Within r2SCAN, Pd3In (Fm-3m) is found to have a density of states N(E) averaged over approximately EF ± 0.2 eV of 0.377 states/eV per atom and an average electron speed at the Fermi level of 7.088 10⁵ m/s.

In the lab, Ta (P-421m) shows a volume of 18.44 Å³/atom (295 K, diffraction). Within PBEsol, Ta (Fd-3m) is found to have an average volume per atom of 18.3 A^3/atom.

Within MS-B86bl, PdPtBa2Si4 (Amm2) is found to have a density of states N(E) averaged over approximately EF ± 0.2 eV of 0.322 states/eV per atom.

Within PBEsol, Ga7N3As3Sb (Imm2) is found to have an average volume per atom of 17.9 A^3/atom.

Within r2SCAN, Na2CsAs (R-3m) is found to have a computed lowest direct band-gap energy E_dir of 0.517 eV.

Within r2SCAN+D3(BJ), Cu5Ti (F-43m) (uniaxial [110] strain of +1.5%) is found to have an average volume per atom of 12.3 A^3/atom.

Within HSE06, InScY2Na4S8 (C2/m) ((100)-plane biaxial strain: +3%, cell clamped out of plane) is found to have a computed E_gap of 2.12 eV.

OsV10 (C2/m) was studied in r2SCAN, where its Os-site bond length averaged over the 8 nearest neighbours equals 2.581 Å.

CSe2 (Pa-3) (under 1.5 GPa) was studied in r2SCAN+rVV10, where its computed E_gap equals 2.31 eV.

Within DD-RSH-CAM, MnCs2Br4 (I4/mmm) (remark: not the ground state) is found to have a magnetization M of 0.71 Bohr magnetons per atom.

MoAs (Cmcm) (constrained to the NbAs lattice) was studied in r2SCAN, where its compression modulus equals 124 GPa.

Within rev-vdW-DF2, CdLiI3 (C2/m) is found to have an average volume per atom of 36.7 A^3/atom.

Zr3TiC2Pb2 (P3m1) was studied in r2SCAN, where its computed E_gap equals 0.00 eV.

AgPt6Hf (Amm2) was studied in MACE-MPA-0 (machine-learned potential), where its polycrystalline transverse sound velocity equals 1.980 km/s and its Debye temperature from elastic constants equals 261.3 K.

Within PBEsol, ZnNiCoO4 (Imma) (under 5 GPa) is found to have a lattice parameter a of 5.620 Å, a unit-cell parameter b of 5.650 Å, a c-axis lattice parameter of 8.197 Å, a mass density of 6.304 g/cc, an average distance from each atom to its closest neighbor of 1.887 Å and a d_min(Ni–first shell) of 1.903 Å.

Within HSE06+BSE, Sn2RbCsO3 (R-3m) is found to have a median energy of optical excitations of 3.880 eV.

NiRuMoNb (F-43m) was studied in WC, where its density of states N(E) averaged over approximately EF ± 0.2 eV equals 1.369 states/eV per atom and its average electron speed at the Fermi level equals 2.206 10⁵ m/s.

Within PBEsol, Ti5Au (C2/m) (remark: without LO-TO splitting) is found to have a highest phonon wavenumber at q = 0 (without LO–TO splitting) of 262 1/cm.

PbMg2Se3 (P21/m) was studied in PET-OMat-S (machine-learned potential), where its heat of formation equals -0.97 eV per atom.

VHfS4 (C2/m) (constrained to the HfSnS4 lattice) was studied in PBEsol+DMFT, where its largest persistent d-electron local moment in the paramagnet equals 1.109 μ_B, its largest unscreened (instantaneous) d-shell local moment equals 1.916 μ_B and its quasiparticle mass renormalisation equals 2.091.

Within GFN1-xTB (tight binding), Bi4Te4SeS (P2/m) (uniaxial [010] strain of -2.25%) is found to have a strain energy of 1.509 meV/atom and a uniaxial stress (tension positive) of -0.771 GPa.

Within HSE06, Li6PO5I (F-43m) is found to have an average volume per atom of 11.4 A^3/atom.

Within PBEsol, TlCaNaGe (F-43m) is found to have a heat of formation of -0.29 eV per atom.

V2Se3 (P-31c) (constrained to the Cr2Se3 lattice) was studied in MS1, where its magnetization M equals 0.80 Bohr magnetons per atom.